| crystal | space group | system | observed | method | remark | result |
|---|---|---|---|---|---|---|
| MgHgZnSe$_{3}$ | Imm2 | on the lattice of MgHgZnS3 | - | HSE06 | - | calculated lowest direct band-gap energy E$_{dir}$ 2.038 eV |
| BaTi2O5 | Pnma | +0.8% uniaxial strain along [010] | unstrained BaTi2O5 (C2): volume = 12.70 Å³/atom (293 K, diffraction) | PET-MAD-S 1.6 (machine-learned potential) | - | average volume per atom 13.8 Å^3/atom |
| Co$_{5}$Ti$_{6}$ | Immm | - | - | HSE06 | - | E$_{form}$ -0.06 eV/atom |
| Ti$_{2}$SnSe$_{6}$ | P$\bar{3}$1m | at 0.5 GPa | - | rev-vdW-DF2 | - | DOS near E$_{F}$ (about ±0.2 eV) 0.401 states/eV per atom |
| GaAsS4 | I-4 | on the lattice of InAsS4 | - | HISS+SOC | - | calculated bandgap 3.85 eV |
| Ca$_{2}$LaBiO$_{6}$ | C2/m | - | - | PBEsol | without LO-TO splitting | highest Γ-point phonon frequency 606 cm^-1 |
| Nb$_{5}$Mo | P$\bar{3}$m1 | - | - | r2SCAN | - | C33 207.4 GPa; C44 52.32 GPa; VRH Poisson's ratio 0.440; aggregate compressional wave velocity V$_{P}$ 4.987 km s⁻¹; v$_{t}$ (polycrystal) 1.637 km s⁻¹; Θ$_{D}$ (elastic) 213.5 K |
| Mg2BeCd3Te6 | P3m1 | -1.5% biaxial strain in the (0001) plane | - | PBEsol | - | hole eff. mass (directional harmonic avg.) 0.272 m_0; strain energy per atom 3.306 meV atom⁻¹; mean in-plane stress σ$_{∥}$ (positive = tensile) -1.055 GPa |
| FeMn | Pmma | - | - | MACE-MPA-0 (machine-learned potential) | - | average volume per atom 10.4 Å^3/atom |
| CH2P4 | P1 | - | - | rev-vdW-DF2 | - | crystallographic density D$_{x}$ 1.783 g/cm^3; mean nearest-neighbour distance 1.566 angstrom; a-axis length 3.998 angstrom; cell parameter along the b axis 6.108 angstrom; c 6.141 angstrom; average P-site bond length (first coordination sphere) 1.967 angstrom |
| ordered Sr$_{0.5}$Ca$_{0.5}$SnO$_{3}$ | P4/mmm | - | - | HSE06 | - | average volume per atom 13.2 Å^3/atom |
| alpha-stannous selenide | Pnma | +6.75% shear strain between [100] and [001] | unstrained SnSe (orthorhombic Pnma (layered, black-phosphorus-like)): hole mass = 0.2 m_e (Shubnikov-de Haas oscillations) | SG4 | - | hole eff. mass (directional harmonic avg.) 0.274 m_0 |
| PbBi$_{2}$S$_{4}$ | Cmcm | - | - | r2SCAN | - | calculated bandgap 1.18 eV |
| Hf$_{2}$C | P$\bar{3}$m1 | on the lattice of Ta2C | - | PBEsol | - | C13 150.0 GPa; C33 432.4 GPa; C44 64.55 GPa; VRH Poisson's ratio 0.319; aggregate compressional wave velocity V$_{P}$ 5.120 km s⁻¹; v$_{t}$ (polycrystal) 2.640 km s⁻¹ |
| Ti$_{2}$Nb$_{4}$Mo$_{8}$AlAg | C2/m | +0.8% uniaxial strain along [100] | - | r2SCAN | - | distance from Al to its farthest first-shell neighbor 2.773 angstrom; average transverse strain -0.243 % |
| PbO (plumbous oxide) | P4/nmm | - | volume = 19.83 Å³/atom (295 K, diffraction) | rev-vdW-DF2 | - | average volume per atom 18.8 Å^3/atom |
| ordered Rb$_{0.5}$K$_{0.5}$LiCdTe$_{2}$ | C222 | - | - | HSE06 | - | frequency of the lowest Γ-point optical mode (negative values denote imaginary frequencies) 40.48 cm^-1 |
| NaSrHfNbO6 | F-43m | +1% biaxial strain in the (001) plane | - | r2SCAN | - | electron band mass 0.53 m_0 |
| IrO2 | Pa-3 | +1.5% biaxial strain in the (001) plane | - | r2SCAN | - | DOS near E$_{F}$ (about ±0.4 eV) 0.630 states/eV per atom; strain energy per atom 6.765 meV atom⁻¹; mean in-plane stress σ$_{∥}$ (positive = tensile) 7.491 GPa |
| CSe$_{2}$ (carbon diselenide) | Pbcn | - | - | HSE06+D3(BJ) | doubtful: it includes the strain energy of another functional's geometry | E$_{form}$ 0.80 eV/atom |
| Ag$_{3}$NbSeTe$_{3}$ | R3m | - | - | HSE06 | - | calculated lowest direct band-gap energy E$_{dir}$ 2.205 eV; hole eff. mass (directional harmonic avg.) 0.477 m_0 |
| W2CoAl3 | R-3m | +3% biaxial strain in the (0001) plane | - | LAK | - | DOS near E$_{F}$ (about ±0.2 eV) 0.285 states/eV per atom |
| MgAl$_{2}$Se$_{4}$ | P$\bar{4}$2m | P222 order | - | WC | doubtful: it includes the strain energy of another functional's geometry | relative energy vs. P$\bar{4}$2m ordering 0.019 meV atom⁻¹ |
| β-indium(II) selenide | - | +1% biaxial strain in the (0001) plane | - | SevenNet-l3i5+D3(BJ) (machine-learned potential) | - | frequency of the lowest Γ-point optical mode (negative values denote imaginary frequencies) 17.26 cm^-1 |